Ag2SnF6 (P-31m) was studied in r2SCAN, where its net magnetic moment equals 0.00 μB/atom.
Within r2SCAN, Zr3Ta5V16 (P-43m) (nonmagnetic calculation) is found to have a volume of 15.5 Å³/atom.
Rb2NiMnBr6 (I4/m) was studied in r²SCAN+U+rVV10, where its net magnetic moment equals 0.30 μB/atom.
Within r2SCAN, LaMnNi4 (P-6m2) is found to have a largest atomic moment of 3.57 μB, a magnetisation of 0.66 T, a size of the spin polarisation at Fermi level of 56 % and a lead of parallel spins over the best other order of 81 meV per magnetic atom. In experiments on LaMnNi4 (alloy, P6/mmm), the ordered moment is 3.25 μB (for Mn, 30 K, neutron powder diffraction).
BaAu2Se2 (C2/m) was studied in r²SCAN+rVV10, where its volume equals 27.3 Å³/atom.
Within DD-r²SCANH with spin-orbit coupling, Rb3CuC4 (R-3m) is found to have an excess of the least direct gap over the band gap by DD-r2SCANH of 0.08 eV.
Within r2SCAN, SiP2ON4 (Pbam) is found to have a calculated least direct gap of 4.11 eV.
Within HSE06, Cs2FeVBr6 (Fm-3m) is found to have a band gap by HSE06 of 2.93 eV.